Within r2SCAN meta-GGA, ordered ScHf2As0.5P0.5 (Amm2) ((1,1) superlattice) is found to have a density of 9.442 g/cm³, a mean distance to the nearest neighbour of 2.716 Å, a lattice constant a of 8.494 Å, a lattice constant b of 3.536 Å, a lattice constant c of 10.65 Å and a mean distance from As to its 9 nearest neighbours of 2.821 Å. TiWRu6Al4 (Pmmm) (1 + 1 superlattice) was studied in r2SCAN meta-GGA, where its density equals 9.491 g/cm³, its mean distance to the nearest neighbour equals 2.579 Å, its lattice constant a equals 3.044 Å, its lattice constant b equals 4.276 Å, its lattice constant c equals 12.71 Å and its mean distance from Ti to its 8 nearest neighbours equals 2.634 Å. Within vdW-DF-cx, YCrO4 (I41/amd) is found to have a magnetic moment of 0.2 μB/atom. Within r2SCAN meta-GGA, Na2NiCuAs2 (P-6m2) is found to have an elastic constant C33 of 43.80 GPa, an elastic constant C44 of 16.00 GPa, a Poisson's ratio (Hill average) of 0.297, a longitudinal speed of sound in a polycrystal of 4.273 km/s, a transverse speed of sound in a polycrystal of 2.295 km/s and an elastic Debye temperature of 281.5 K. Within SevenNet-l3i5 (machine-learned potential), Pd5Sn (Cmmm) is found to have a shear modulus (Hill average) of 41.79 GPa, a Young's modulus (Hill average) of 114.4 GPa, a Poisson's ratio (Hill average) of 0.369, a longitudinal speed of sound in a polycrystal of 4.254 km/s, a transverse speed of sound in a polycrystal of 1.938 km/s and an elastic Debye temperature of 257.1 K. When IrGe (Pnma) is measured, the volume is 15.37 Å³/atom (diffraction). Within optB88-vdW, IrGe (Pnma) is found to have a volume of 16 Å³/atom. AgCu2I2Br2 (Cmm2) (1 + 1 superlattice) was studied in DFT-LDA (remark: doubtful: it includes the strain energy of another functional's geometry), where its formation energy equals -0.5 eV/atom. Pb3Se2I2 (C2/m) was studied in DFT (PBEsol), where its formation energy equals -0.6 eV/atom. CuInBr4 (I-4) was studied in PET-OMAD-S (machine-learned potential), where its volume equals 31 Å³/atom. Within PBEsol+SOC, MnPtSe2S2 (Cm) ((1,1) superlattice) is found to have a magnetic moment of 0.5 μB/atom. ordered Ta0.5Nb0.5Fe2Pt (P4/mmm) ((1,1) superlattice) was studied in DFT (PBEsol), where its density equals 13.90 g/cm³, its mean distance to the nearest neighbour equals 2.638 Å, its lattice constant a equals 3.809 Å, its lattice constant c equals 7.306 Å, its mean distance from Ta to its 12 nearest neighbours equals 2.658 Å and its mean distance from Nb to its 12 nearest neighbours equals 2.656 Å. Sc3AsS2 (Immm) was studied in BEEF-vdW (remark: doubtful: it includes the strain energy of another functional's geometry), where its formation energy equals -1.7 eV/atom. WBO4 (I-4) was studied in OFR2, where its volume equals 15 Å³/atom. Within optB88-vdW, CsRbCd2Sb2 (P4mm) is found to have a volume of 37 Å³/atom. Within GFN1-xTB (tight binding), GeC (Cmmm) is found to have a volume of 17 Å³/atom. Within rMS-RPBEl, Mo3Ir (Pm-3n) is found to have a formation energy of -0.1 eV/atom.